DFT (PBEsol) predicts that BaH2 (space group Pnma) (remark: without LO-TO splitting) has an ω_max(Γ) of 967 cm⁻¹.

DFT (PBEsol) gives trigonal C1 Ge3 (space group P-3m1) (remark: without LO-TO splitting) an ω_max(Γ) of 900 cm⁻¹.

MEAM (force field) gives Sm-type elemental lithium (+1% uniaxial strain along [0001]) (remark: without LO-TO splitting) an ω_max(Γ) of 224 cm⁻¹.

MACE-MPA-0 (machine-learned potential) gives tetragonal Ba2 Nb1 O6 V1 (space group P4/mmm) (remark: without LO-TO splitting) an ω_max(Γ) of 609 cm⁻¹.

PET-OMAD-S (machine-learned potential) predicts that hcp copper (space group P6_3/mmc) (remark: without LO-TO splitting) has an ω_max(Γ) of 255 cm⁻¹.

DFT (PBEsol) gives rhombohedral In2 N4 Sc1 Y1 (space group R-3m) (-4.5% uniaxial strain along [11-20]) (remark: without LO-TO splitting) an ω_max(Γ) of 605 cm⁻¹.

PET-MAD-S 1.6 (machine-learned potential) predicts that orthorhombic Ga1 N6 Y5 (space group Amm2) (remark: without LO-TO splitting) has an ω_max(Γ) of 666 cm⁻¹.

PET-MAD-S 1.6 (machine-learned potential) predicts that GaAlP2 (space group P3m1) (+0.8% uniaxial strain along [0001]) (remark: without LO-TO splitting) has an ω_max(Γ) of 431 cm⁻¹.

DFT (PBEsol) predicts that cubic indium mononitride (remark: without LO-TO splitting) has an ω_max(Γ) of 451 cm⁻¹. In experiments on InN (F-43m), the highest zone-centre phonon is 457 cm⁻¹ (film, Raman scattering).

PET-MAD-S 1.6 (machine-learned potential) predicts that trigonal C3 Nb2 Ta1 (space group P-3m1) (remark: without LO-TO splitting) has an ω_max(Γ) of 564 cm⁻¹.

r²SCAN+rVV10 predicts that hexagonal Ga2 Se1 Te1 (space group P6_3mc) (remark: without LO-TO splitting) has an ω_max(Γ) of 295 cm⁻¹.

DFT (r2SCAN) predicts that trigonal Al1 As4 Ga3 (space group P3m1) (+3.6% uniaxial strain along [0001], other dimensions held) (remark: without LO-TO splitting) has an ω_max(Γ) of 348 cm⁻¹.

MACE-MPA-0 (machine-learned potential) predicts that zinc-blende AlAs (space group F-43m) (-1.5% uniaxial strain along [111]) (remark: without LO-TO splitting) has an ω_max(Γ) of 335 cm⁻¹. Experiment gives unstrained AlAs (zinc blende, F-43m) a highest zone-centre phonon of 363 cm⁻¹ (Raman).

DFT (PBE) predicts that cubic La1 Pd3 (space group Pm-3m) (on the lattice of ScPd3) (remark: without LO-TO splitting) has an ω_max(Γ) of 214 cm⁻¹.

PBEsol+D3(BJ) predicts that wurtzite GaN (space group P63mc) (+2.4% biaxial strain in the (10-10) plane) (remark: without LO-TO splitting) has an ω_max(Γ) of 656 cm⁻¹. When unstrained GaN (P63mc) is measured, the highest zone-centre phonon is 692 cm⁻¹ (300 K, inelastic x-ray scattering).

PET-OMat-S (machine-learned potential) gives orthorhombic Ge1 Ni4 Si3 (space group Cmc2_1) (remark: doubtful: it relaxed to a cell whose proportions differ from the given one's by over 8%; without LO-TO splitting) an ω_max(Γ) of 406 cm⁻¹.

rigid-ion Morse (force field) predicts that BaSrTi2O6 (space group P4/mmm) (+0.75% uniaxial strain along [001]) (remark: without LO-TO splitting) has an ω_max(Γ) of 695 cm⁻¹.

DFT (PBEsol) predicts that tetragonal C1 Ge2 Si1 (space group P-4m2) (remark: without LO-TO splitting) has an ω_max(Γ) of 576 cm⁻¹.

SevenNet-0 (machine-learned potential) gives LiAuF6 (space group R-3) (-0.8% biaxial strain in the (0001) plane) (remark: without LO-TO splitting) an ω_max(Γ) of 572 cm⁻¹.

DFT (r2SCAN) gives a two-dimensional crystal of Hf1 S4 Sn1 (remark: without LO-TO splitting) an ω_max(Γ) of 344 cm⁻¹.

SevenNet-0 (machine-learned potential) predicts that Mg6InSn (space group P4/mmm) (remark: without LO-TO splitting) has an ω_max(Γ) of 205 cm⁻¹.

DFT (r2SCAN) gives rhombohedral Cd1 K4 P2 (space group R-3m) (-1.6% uniaxial strain along [11-20]) (remark: without LO-TO splitting) an ω_max(Γ) of 344 cm⁻¹. When unstrained Cd1 K4 P2 (R-3m) is measured, the highest zone-centre phonon is 355 cm⁻¹ (powder, far-infrared absorption).

PET-OMAD-S (machine-learned potential) predicts that Al3As2Sb (space group I-4m2) (on the lattice of Ga3As2Sb) (remark: without LO-TO splitting) has an ω_max(Γ) of 364 cm⁻¹.

DFT (r2SCAN) predicts that CsCl-type TiRh (remark: without LO-TO splitting) has an ω_max(Γ) of 192 cm⁻¹.

PET-OMAD-S (machine-learned potential) predicts that cubic Ca1 Co2 Se4 (space group Fd-3m) (remark: without LO-TO splitting) has an ω_max(Γ) of 281 cm⁻¹.

PBE+D3(BJ) gives hexagonal Ag2 Hg1 (space group P6/mmm) (remark: without LO-TO splitting) an ω_max(Γ) of 157 cm⁻¹.

PW91 predicts that θ-aluminum(III) oxide (remark: without LO-TO splitting) has an ω_max(Γ) of 805 cm⁻¹. As measured, Al2O3 (corundum, R-3c) has a highest zone-centre phonon of 751 cm⁻¹ (ceramic, Raman backscattering).

vdW-DF-cx gives cubic Mo1 Ta1 (space group Pm-3m) (+1.5% biaxial strain in the (111) plane) (remark: without LO-TO splitting) an ω_max(Γ) of 232 cm⁻¹.

MACE-MPA-0 (machine-learned potential) gives Ba2ScBiO6 (space group P4/mmm) (remark: without LO-TO splitting) an ω_max(Γ) of 567 cm⁻¹.

DFT-LDA gives cubic K2O (dipotassium monoxide) (space group Fm-3m) (remark: without LO-TO splitting) an ω_max(Γ) of 233 cm⁻¹.

DFT (PBEsol) predicts that Ac2ZnSn (space group Fm-3m) (+0.5% biaxial strain in the (001) plane) (remark: without LO-TO splitting) has an ω_max(Γ) of 114 cm⁻¹.

PET-OMAD-S (machine-learned potential) predicts that orthorhombic In1 Li1 P2 Y1 (space group Pmmm) (remark: without LO-TO splitting) has an ω_max(Γ) of 407 cm⁻¹.